PET-OMat-S (machine-learned potential) gives Ni$_{3}$In [Pm$\bar{3}$m] (remark: without LO-TO splitting) a highest-frequency Γ mode without LO–TO splitting of 246 cm^-1.
PBEsol gives InAl$_{5}$Sb$_{6}$ [P3m1] (remark: without LO-TO splitting) a highest-frequency Γ mode without LO–TO splitting of 324 cm^-1.
PET-OMAD-S (machine-learned potential) predicts that ZnZrSb$_{2}$ [R3m] (remark: without LO-TO splitting) has a highest-frequency Γ mode without LO–TO splitting of 220 cm^-1.
MACE-MPA-0+D3(BJ) (machine-learned potential) gives LaYAl$_{2}$O$_{6}$ [P4/mmm] (remark: without LO-TO splitting) a highest-frequency Γ mode without LO–TO splitting of 765 cm^-1.
SevenNet-l3i5 (machine-learned potential) predicts that Mg$_{3}$PdAu$_{8}$ [P$\bar{4}$m2] (remark: without LO-TO splitting) has a highest-frequency Γ mode without LO–TO splitting of 215 cm^-1.
PBE+D3(BJ) predicts that cubic Li3Bi [Fm-3m] (+2.4% biaxial strain in the (001) plane, other dimensions held) (remark: without LO-TO splitting) has a highest-frequency Γ mode without LO–TO splitting of 328 cm^-1.
PBE predicts that Na$_{2}$BaMgP$_{2}$O$_{8}$ [P$\bar{3}$] (remark: without LO-TO splitting) has a highest-frequency Γ mode without LO–TO splitting of 1069 cm^-1.
Experimentally, InAs (P63mc) has a highest zone-centre phonon of 217.2 cm⁻¹ (nanostructure, 78 K, Raman scattering). GFN1-xTB (tight binding) predicts that wurtzite InAs (under biaxial strain of -3% in the (0001) plane) (remark: without LO-TO splitting) has a highest-frequency Γ mode without LO–TO splitting of 245 cm^-1.
MACE-MPA-0 (machine-learned potential) predicts that ScBAs$_{2}$ [Cm] (remark: without LO-TO splitting) has a highest-frequency Γ mode without LO–TO splitting of 810 cm^-1.
PBEsol predicts that Sn$_{2}$Cu [Fm$\bar{3}$m] (remark: without LO-TO splitting) has a highest-frequency Γ mode without LO–TO splitting of 133 cm^-1.
PET-OMat-S (machine-learned potential) predicts that ZrMnCu$_{2}$ [P4mm] (remark: without LO-TO splitting) has a highest-frequency Γ mode without LO–TO splitting of 234 cm^-1.
PBE gives beta-NiZn [Pm$\bar{3}$m] (-3.6% strain applied along the [001] axis) (remark: without LO-TO splitting) a highest-frequency Γ mode without LO–TO splitting of 240 cm^-1.
In experiments on NaH (Fm-3m), the highest zone-centre phonon is 500.3 cm⁻¹ (powder, zone-centre TO phonon). PBEsol gives B1 NaH (remark: doubtful; without LO-TO splitting) a highest-frequency Γ mode without LO–TO splitting of 522 cm^-1.
MACE-MPA-0 (machine-learned potential) gives ordered Nb$_{0.25}$Ta$_{0.75}$O$_{2}$ [Cm] (remark: without LO-TO splitting) a highest-frequency Γ mode without LO–TO splitting of 640 cm^-1.
In the lab, unstrained AlP (F-43m) shows a zone-centre TO phonon of 54.6 meV (300 K). PBEsol predicts that zinc-blende AlP [F-43m] (-0.5% biaxial strain in the (110) plane) (remark: without LO-TO splitting) has a highest-frequency Γ mode without LO–TO splitting of 439 cm^-1.
PBE gives B2 NiAl [Pm-3m] (remark: without LO-TO splitting) a highest-frequency Γ mode without LO–TO splitting of 291 cm^-1.